With WC, we obtain for Cu<sub>2</sub>InAlO<sub>4</sub> (space group P-3m1, No. 164) a bulk modulus K of 147 GPa.

Calculations on Ge3Si7 (space group Imm2) (at 6 GPa) with DFT-LDA yield a theoretical lowest direct band-gap energy E<sub>dir</sub> of 0.288 eV.

With MACE-MPA-0 (machine-learned potential), we obtain for Ni5CuAl6 (space group Cmmm) a V/N of 12.1 Å^3/atom.

With rVV10, we obtain for WMoO<sub>6</sub> (space group Pmc2<sub>1</sub>, No. 26) a largest Mo–ligand distance in the first coordination shell of 2.133 Å.

Calculations on MnS (space group P6<sub>3</sub>/mmc, No. 194) with LDA (VWN) (remark: not the ground state; doubtful) yield a ⟨v<sub>F</sub>⟩ of 3.671 10⁵ m/s.

Calculations on Ta<sub>2</sub>NbN<sub>3</sub> (space group P-6, No. 174) (+1% biaxial strain in the (10-10) plane) with DFT (PBE) (remark: doubtful: the average over energy may be far from the value at the Fermi level itself, and can even change the other way) yield a DOS within ~0.2 eV of E<sub>F</sub> of 0.112 states/eV per atom.

With r2SCAN meta-GGA, we obtain for SrAl<sub>2</sub>HfO<sub>6</sub> (space group I-42m, No. 121) a hole eff. mass (directional harmonic avg.) of 1.013 mₑ.

With DFT (PBE), we obtain for HfZrS<sub>4</sub> (space group P2<sub>1</sub>/m, No. 11) an average S-site bond length (2 nearest neighbors) of 2.594 Å.

Calculations on MoRuSi (space group F-43m, No. 216) with SevenNet-l3i5 (machine-learned potential) yield a G<sub>Hill</sub> of 22.12 GPa, a Young's modulus E in the Hill approximation of 64.06 GPa, an elastic stiffness coefficient c<sub>11</sub> of 218.8 GPa, an elastic stiffness coefficient c<sub>12</sub> of 198.7 GPa, an elastic stiffness coefficient c<sub>44</sub> of 37.16 GPa and an isotropic Poisson ratio (VRH) of 0.448.

With DFT (PBE), we obtain for Hf<sub>3</sub>TiO<sub>8</sub> (space group P-43m, No. 215) a lattice constant a of 5.069 Å, a volumetric mass density of 9.068 g/cc and a ⟨d<sub>NN</sub>⟩ of 2.004 Å.

With GW (G₀W₀@LDA), we obtain for SnGeS<sub>2</sub> (space group Cm, No. 8) (remark: doubtful: the step to a band edge, which was taken from another method's bands, may not hold here) a theoretical band gap of 0.00 eV.

With PET-MAD-S 1.6 (machine-learned potential), we obtain for Sc<sub>8</sub>AlInN<sub>10</sub> (space group P2/m, No. 10) (+4.5% biaxial strain in the (001) plane, other dimensions held) an elastic strain energy of 65.52 meV per atom and a half-trace of the in-plane stress tensor (compression negative) of 18.96 GPa.

Calculations on CaIn (space group Pm-3m, No. 221) (+2% uniaxial strain along [111]) with PW91 yield a DOS within ~0.2 eV of E<sub>F</sub> of 0.496 states/eV per atom, a ⟨v<sub>F</sub>⟩ of 8.872 10⁵ m/s, an elastic strain energy of 2.533 meV per atom and an axial stress under uniaxial loading (tensile positive) of 1.343 GPa.

Calculations on ZrSi<sub>5</sub>C<sub>6</sub> (space group P3m1, No. 156) with GFN1-xTB (tight binding) yield a lowest Γ-point phonon frequency excluding acoustic modes (imaginary reported as negative) of 41.25 1/cm.

With MACE-MPA-0 (machine-learned potential), we obtain for lanthanum bismuth scandium oxide (LaBiSc2O6) (space group P-3m1) a bulk modulus K of 132 GPa.

Calculations on bcc Fe (space group Im-3m) with DFT-LDA yield a V/N of 10.4 Å^3/atom. In experiments on it, the volume is 11.70 Å³/atom (8 K, diffraction).